First-principles data

fluorite CdF$_2$
functional: OFR2
bulk elastic modulus: 112 GPa
experiment: bulk modulus 105.4 GPa (adiabatic)

gamma-CuBr
functional: B3LYP
bulk elastic modulus: 36 GPa
experiment: bulk modulus 36.6 GPa (powder, high-pressure neutron diffraction)

ZrSiO$_4$ (I4$_1$/amd)
functional: PET-OMat, Reuss's bound at 300 K, on a structure that the potential relaxed and DFT didn't
bulk elastic modulus: 196 GPa
experiment: bulk modulus 234 GPa (zircon, single crystal, 298 K, assumed K' of 4; data considered anomalous, high-pressure X-ray diffraction)

portlandite (Ca(OH)$_2$)
functional: SCAN
bulk elastic modulus: 46 GPa
experiment: bulk modulus 37.8 GPa (powder, static compression)